First-principles data

With r²SCAN, we obtain for orthorhombic Ta3O7F (space group Cmm2) (gap: HSE06, wavelength: 450, thickness: 500) a calculated Kane energy at the minimum direct band gap of 0.01 eV.

Calculations on orthorhombic RbSn3As3 (space group Pnma) (temperature: 900, bands: hse06, carriers: holes, doping: 19) with phonons at Γ and the response to a field (r2SCAN+rVV10) yield an ε_static as supplied to AMSET of 14.5 and a polar phonon effective energy ħω_eff of 15 meV.

With r²SCAN, we obtain for hexagonal MnSn (space group P6/mmm) a shear modulus μ of 48 GPa and a Young's modulus of 116 GPa.

Calculations on rock salt PaC (100) with r2SCAN+rVV10 yield a workfunction of 2.1 eV.

With r2SCAN+rVV10, we obtain for monoclinic SrYScTe4 (space group P2/m) a crystallographic density D_x of 5.08 g/cm3, an energy relative to competing phases of 36 meV/atom and a cohesive energy of the solid of 4.60 eV atom⁻¹.

With r2SCAN, from the Fermi surface, we obtain for rock salt ZrN a direction-averaged plasma frequency of 8.93 eV. When ZrN (Fm-3m) is measured, the plasma energy is 8.08 eV (film, Drude-Lorentz fit to a published dielectric function).

Calculations on antifluorite K2S with r²SCAN yield an average volume per atom of 34 Å3/atom. Measurements on it find a volume of 33.65 Å³/atom (diffraction).

Calculations on tetragonal ScZr4N5 (space group I4/m) with Meep, on r2SCAN yield a wire-grid polarizer extinction ratio at 365 nm of 3.3 dB and a WGP transmission T (λ = 365 nm) of 72 %.

Calculations on orthorhombic Bi2TiO5 (space group Cmc21) with HSE yield a lattice thermal conductivity along the a axis at 300 K from the Boltzmann transport equation with HSE06 of 1.16 W/m·K, a lattice thermal conductivity κ_b at 300 K from HSE06 BTE calculations of 1.36 W/m·K, a κ_L along c at 300 K (HSE06, phonon BTE) of 1.89 W/m·K, a phonon mean free path at which the normalized cumulative κ_L reaches 0.5 (BTE with HSE06, T = 300 K) of 4.5 nm, a mean lattice contribution to the thermal conductivity at 300 K with all elements monoisotopic (Boltzmann equation, HSE06) of 1.47 W/m·K and a τ_4ph⁻¹/τ_tot⁻¹ for heat-carrying phonons at T = 300 K (HSE06, Boltzmann equation) of 22.0 %.

With r²SCAN, we obtain for orthorhombic ordered Mg0.25Zn0.75O (010) (space group Pmn21) a valence band maximum below the vacuum level of 6.2 eV.

Calculations on Rb2SnO2 (space group P212121) with r2SCAN+rVV10 yield a formation enthalpy of -1.6 eV atom⁻¹.

With HSE, we obtain for R-Nb2O5 (space group C2/m) a calculated direct band gap of 4.44 eV. When Nb2O5 (orthorhombic, Pbam) is measured, the band gap is 3.5 eV.

With r2SCAN+rVV10, we obtain for NaIn2Sn3 (space group P-3m1) a shear modulus μ of 7 GPa and a Young's modulus of 21 GPa.

With r²SCAN, we obtain for tetragonal MgPd6Tl (space group I4mm) a mean imaginary relative permittivity ε″ due to interband transitions in the 800–2500 nm range of 51.7, an average 700–1350 nm optical absorption per particle volume for a small spherical nanoparticle in water of 4.1 μm² per μm³ and an average 400–700 nm optical absorption per particle volume for a small spherical nanoparticle in water of 18.2 μm² per μm³.

With r²SCAN, we obtain for orthorhombic ScVP (space group Pnma) an average volume per atom of 15 Å3/atom.

With perturbation theory (r2SCAN), we obtain for tetragonal Ag2BeSiTe4 (space group I-4) a clamped-ion permittivity ε_∞ used for AMSET transport calculations of 9.1.

With r²SCAN, we obtain for columbite CaNb2O6 an average volume per atom of 13 Å3/atom. In experiments on it, the volume is 12.41 Å³/atom (diffraction).

With r²SCAN, we obtain for Ca2Pd4As3 (space group I-4m2) a bulk modulus B of 98 GPa.

Calculations on hexagonal Ti4GeN3 (20-23) (space group P63/mmc) with r²SCAN yield a surface energy per unit area of 1.9 J/m2.

With phonons alone in r2SCAN, at 300 K, we obtain for cubic La3YO (space group Pm-3m) an electron mean free path λ at 300 K (r2SCAN, with any SOC correction) of 4.3 nm and a phonon-limited electrical resistivity at 300 K of 37.61 μΩ cm.

With r2SCAN+rVV10, we obtain for pyrite-type MgSe2 a phonon thermal conductivity κ_ph in the direction where it is highest, from the Boltzmann equation with r2SCAN at 300 K of 7.39 W/m·K.

Calculations on orthorhombic NdMg4Ga2 (space group Cmmm) with r²SCAN yield a formation enthalpy of -0.3 eV atom⁻¹.

With r2SCAN+rVV10, we obtain for monoclinic Zn(N3)2 (space group P21/c) a shear modulus μ of 12 GPa and a Young's modulus of 33 GPa.

With mBJ, we obtain for SrHfP2 (space group R-3m) a band gap calculated with the modified Becke–Johnson potential of 0.00 eV.

With r2SCAN's bands fitted to HSE06's (with spin-orbit coupling), we obtain for cubic IrSbTe (space group P213) (temperature: 600, bands: hse06, carriers: holes, doping: 19) an E_g used (HSE06+SOC) of 1.22 eV.

Calculations on Lu3In5O12 (space group Ia-3d) with r²SCAN yield a formation enthalpy of -2.4 eV atom⁻¹.

With r²SCAN, we obtain for triclinic ordered Hf0.25Zr0.75O2 (-111) (space group P1) a surface energy per unit area of 1.4 J/m2.

With r²SCAN, we obtain for tetragonal PbBiO2I (space group I4mm) a magnetic moment of 0.0 μB per atom.

Calculations on tetragonal ordered Mg0.6Hg0.4Se (space group I-4m2) with HSE yield a lattice thermal conductivity along the a axis at 300 K from the Boltzmann transport equation with HSE06 of 2.26 W/m·K, a lattice thermal conductivity κ_b at 300 K from HSE06 BTE calculations of 2.26 W/m·K, a κ_L along c at 300 K (HSE06, phonon BTE) of 1.00 W/m·K, a phonon mean free path at which the normalized cumulative κ_L reaches 0.5 (BTE with HSE06, T = 300 K) of 13.9 nm, a mean lattice contribution to the thermal conductivity at 300 K with all elements monoisotopic (Boltzmann equation, HSE06) of 1.89 W/m·K and a τ_4ph⁻¹/τ_tot⁻¹ for heat-carrying phonons at T = 300 K (HSE06, Boltzmann equation) of 28.0 %.

Calculations on tetragonal Ga2CS (space group I-42d) (temperature: 300, mass of: S, mass: 82.9) with Boltzmann equation in r2SCAN, with S's mass set to 82.9 yield a r2SCAN Boltzmann-transport lattice thermal conductivity κ_lat at 300 K, averaged over x, y and z, with the mass of one element artificially changed of 27.27 W/m·K, a r2SCAN Boltzmann-transport lattice thermal conductivity κ_l along the best-conducting direction at 300 K after mass substitution on one element of 30.14 W/m·K, a lattice thermal conductivity along the least conductive direction at 300 K (BTE, r2SCAN, one element's atomic mass modified) of 25.84 W/m·K, a r2SCAN-BTE phonon thermal conductivity anisotropy factor (highest/lowest direction) at 300 K after changing the atomic mass of one element of 1.17, an orientationally averaged lattice thermal conductivity κ_l at 300 K with monoisotopic elements and mass substitution on one species (Peierls–Boltzmann equation, r2SCAN) of 28.89 W/m·K and a r²SCAN BTE mode-averaged phonon linewidth normalized by frequency at 300 K with mass substitution on one element of 0.29 %.

With r2SCAN+rVV10, we obtain for orthorhombic MgCd2Se3 (space group Imm2) a formation enthalpy of -1.0 eV atom⁻¹.

With r2SCAN+rVV10, we obtain for monoclinic NaSi (001) (space group C2/c) a surface energy per unit area of 0.4 J/m2.